DFT results

We ran MACE-MPA-0 (machine-learned potential) on Heusler SnAg2Li (#225) and found that its volume is 18.4 Å³/atom. Measurements on it find a volume of 17.90 Å³/atom (293 K, diffraction).
When ordered Cd0.5Zn0.5S (#216) is calculated with DFT (LDA), the energy of formation is -0.77 eV/atom.
When Co2VTi (#25) (using the TiTaCo2 cell parameters) is calculated with DFT-PBE, the calculated band gap is 0.00 eV.
We ran PBE+U on Zn3Eu2Si (#26) and found that its volume is 22.4 Å³/atom.
When lanthanum yttrium oxide (LaYO3) (#156) is calculated with DFT-PBE, the density is 6.018 g/cm³, the mean distance to the nearest neighbour is 2.333 Å, the lattice constant a is 3.812 Å, the lattice constant c is 6.047 Å and the mean distance from the Y site to its 4 nearest neighbours is 2.241 Å.
When Zn6CoNb6 (#166) is calculated with DFT-PBE, the lattice constant a is 5.067 Å and the lattice constant c is 27.34 Å.
We ran DFT-PBEsol on ordered PbZr0.5Ti0.5O3 (#123) and found that its volume is 13.1 Å³/atom.
We ran DFT (r2SCAN) on rock salt titanium nitride (#225) and found that its bulk modulus is 296 GPa. In the lab, it shows a bulk modulus of 318 GPa (rock-salt).
When SiGe11 (#156) is calculated with GFN1-xTB (tight binding) (remark: without LO-TO splitting), the top optical phonon is 314 cm-1.
We ran DFT-PBEsol on a two-dimensional (2D) nanosheet of gallium telluride (GaTe) (under an in-plane biaxial strain of +2%) and found that its lowest optical phonon at the zone centre (negative if imaginary) is 43.14 cm⁻¹.
We ran DFT-PBEsol on Pd (Fm-3m) and found that its bulk modulus is 204 GPa. When it is measured, the bulk modulus is 195 GPa (fcc, 0 K).
We ran PET-OMAD-S (machine-learned potential) on WTaCN (#156) and found that its energy of formation is -0.48 eV/atom.
We ran SevenNet-l3i5 (machine-learned potential) on ordered KTa0.5Nb0.5O3 (#25) and found that its energy of formation is -2.56 eV/atom.
We ran DFT (LDA) on Hf3WSe2Te6 (#156) (using the WMo3Se2Te6 cell parameters) and found that its density of states within about 0.4 eV of the Fermi level is 0.658 states/eV per atom.
We ran MACE-MPA-0 (machine-learned potential) on RuZr2Sr3O9 (#123) and found that its energy of formation is -2.86 eV/atom.
When ordered Hf0.5Zr0.5O2 (#11) (sheared by +1.12% between the [001] and [010] axes) is calculated with DFT-PBE, the mean distance to the nearest neighbour is 2.067 Å, the shortest distance from Zr to its first shell of neighbours is 2.076 Å and the longest distance from Zr to its first shell of neighbours is 2.083 Å.
When ZnCd3Te4 (P-43m) (-3.6% uniaxial strain along [110]) is calculated with PBE+D3(BJ), the volume is 32.5 Å³/atom.
When K3IBr2 (P-3m1) is calculated with DFT-PBE, the hole mass (harmonic mean over directions) is 1.536 m_e, the shear modulus (Hill average) is 6.82 GPa, the Young's modulus (Hill average) is 17.28 GPa, the elastic constant C11 is 20.87 GPa and the elastic constant C12 is 7.02 GPa.
When Sn3Ge2Si (#8) (-1.2% uniaxial deformation along [100]) is calculated with DFT (r2SCAN), the calculated band gap is 0.00 eV.
When Al2BiLuO6 (#123) is calculated with DFT-PBEsol, the volume is 10.2 Å³/atom.
We ran DFT-PBEsol on InLiTl2Cl6 (#164) and found that its calculated smallest direct gap is 3.463 eV.
When TaPb2ScO6 (#25) (ε_biax = -2% in the (001) plane) is calculated with CHGNet 0.3.0 (machine-learned potential), the energy relative to the unstrained cell is 8.233 meV/atom and the mean in-plane stress, positive in tension is -4.658 GPa.
We ran DFT (r2SCAN) on WPt (P4/mmm) (-4.5% uniaxial strain along [110]) and found that its density of states within about 0.2 eV of the Fermi level is 0.637 states/eV per atom, its mean Fermi velocity is 4.970 10⁵ m/s, its energy relative to the unstrained cell is 19.41 meV/atom and its uniaxial stress, positive in tension is -8.202 GPa.
When FeMnLaGe2 (#119) (+3% uniaxial deformation along [110]) is calculated with DFT-PBE (remark: doubtful), the lattice constant a is 4.197 Å, the lattice constant c is 10.46 Å, the density is 7.122 g/cm³, the mean distance to the nearest neighbour is 2.601 Å, the shortest distance from Ge to its first shell of neighbours is 2.442 Å and the longest distance from Ge to its first shell of neighbours is 2.442 Å.